RuLaF7 [Pna21, orthorhombic] by r²SCAN+rVV10 => volume 13.5 Å³ per atom
VNb12O12 [Im-3m, cubic] by r2SCAN => energy of formation -2.06 eV per atom
2H-CoCuO2 by r²SCAN+U => density 6.52 g/cm³, energy above competing phases -16 meV/atom
(001) CuPd2Ni5 surface [P4/mmm, tetragonal] by PBEsol => surface energy 1.91 J/m²
CrGe2 [P4/mmm, tetragonal] by r2SCAN => volume 15.7 Å³ per atom
MoCaSrTe4 [P2/m, monoclinic] by r2SCAN => density 5.36 g/cm³, energy above competing phases 54 meV/atom, cohesive energy 3.86 eV/atom, states at Fermi level 0.10 per eV per atom
Zn4BaO5 [P1, triclinic], spin-unpolarized by r2SCAN => density 5.64 g/cm³, cohesive energy 4.03 eV/atom
BiSbSe4 [P-1] by r²SCAN+rVV10 => volume 27.6 Å³ per atom
(001) Ga2CuPS2 surface [I-4m2, tetragonal] by r²SCAN+rVV10 => ionization potential 5.01 eV
FeCuO2 [R3c, rhombohedral] by r²SCAN+U => net moment 0.00 μB per atom [expt.: FeCuO2 (delafossite, rhombohedral, R-3m): saturation moment per atom 1.25 μB (powder, in a saturating field, 8 K, pulsed-field magnetization)]
CuK2P [Cmcm, orthorhombic] by optB86b-vdW => calculated band gap 1.16 eV
Fe2O(PO4) [I41/amd] by r²SCAN+U => largest atomic moment 3.80 μB, magnetisation 0.00 T, lead of parallel spins over the best other order -53 meV per magnetic atom [expt.: Fe2O(PO4) (Pnma): ordered moment 4.22 μB (for Fe, the larger of two iron sites, at 12.1 K)]
Ti2AuIn [I4/mmm] by PBEsol => volume 17.3 Å³ per atom
BiNi2Mn [Pmmn, orthorhombic] by r²SCAN+rVV10 => net moment 0.00 μB per atom
Os16Ta27C26 [P-3, trigonal], spin-unpolarized by r2SCAN => shear modulus 176 GPa, Young's modulus 451 GPa
FeNbB2 [Pnma, orthorhombic] by PBEsol => density 7.46 g/cm³, energy above competing phases 11 meV/atom, states at Fermi level 0.41 per eV per atom
Pb4OSe3 [Pm-3m], (310) surface by r²SCAN+rVV10 => surface energy 0.19 J/m²
NaBa2Cu2O5 [Immm] by r²SCAN+U => density 5.51 g/cm³, energy above competing phases 156 meV/atom, states at Fermi level 0.41 per eV per atom
GaCoCr2 [P-3m1, trigonal], compare: mixture by LDA => volume in LDA 11.16 Å³ per atom, formation energy in LDA -0.085 eV per atom, largest moment on an atom in LDA 1.65 μB
MoScO3 [R3c, rhombohedral] by r²SCAN+U => bulk modulus 196 GPa
RuW2Si3 [P3, trigonal] by r2SCAN => density 10.99 g/cm³, energy above competing phases 66 meV/atom, cohesive energy 6.35 eV/atom, states at Fermi level 0.41 per eV per atom
NaSmUO5 [P21/c] by r2SCAN (remark: 4f moments left out) => net moment 0.00 μB per atom
(001) CdNa2SiO4 surface [I-42m, tetragonal] by r2SCAN => surface energy 0.99 J/m²
Ti6Ge [P63/m, hexagonal] by r2SCAN => volume 16.6 Å³ per atom